First-principles data

BaSnO3 in R-3 (at 10 GPa) was studied in rigid-ion Morse (force field), where its V/N equals 14.9 Å^3/atom. In experiments on BaSnO3 (Pm-3m) at ambient pressure, the volume is 13.87 Å³/atom (diffraction).

Within PBEsol, Ti3Mo2 in R-3m is found to have a V/N of 15.7 Å^3/atom.

ScNi3Ga2 in P63/mmc (-2% uniaxial strain along [0001]) was studied in PET-OMat-S (machine-learned potential), where its V/N equals 13.6 Å^3/atom.

Ca4Sn2S3O5 in Pm (biaxially strained by +0.5% in the (001) plane) was studied in PBEsol, where its V/N equals 17.3 Å^3/atom.

LaMnSi in P4/nmm was studied in PBEsol, where its V/N equals 19.7 Å^3/atom.

Within SevenNet-0+D3(BJ) (machine-learned potential), GeH2ClI in Pna21 (at 2 GPa) (remark: doubtful: it relaxed to a cell whose proportions differ from the given one's by over 8%) is found to have a V/N of 21.4 Å^3/atom.

Zr8Co3Cu in C222 was studied in r2SCAN, where its V/N equals 18.4 Å^3/atom.

Within LDA, BaNiF6 in R-3m (biaxially strained by +3% in the (0001) plane) is found to have a V/N of 13.1 Å^3/atom.

C20H8O2 in P21/c was studied in r2SCAN+D3(BJ), where its V/N equals 9.5 Å^3/atom.

ordered In0.4Ga0.6N in Cm was studied in r2SCAN, where its V/N equals 13.0 Å^3/atom.

LaCoNiGa5 in C2/m was studied in SevenNet-0 (machine-learned potential), where its V/N equals 17.1 Å^3/atom.

Within SevenNet-0 (machine-learned potential), TlGaF6 in R-3 is found to have a V/N of 14.7 Å^3/atom.